β-SiC, applied [001]–[110] shear of +1.8% / GW (G₀W₀@PBE) / calculated smallest direct gap: 5.490 eV; vs experiment: unstrained SiC (cubic, F-43m): smallest direct gap = 6.0 eV (300 K)
AlB2-type TiB2 / r2SCAN meta-GGA / volume: 8.5 Å³/atom; vs experiment: volume = 8.55 Å³/atom (diffraction)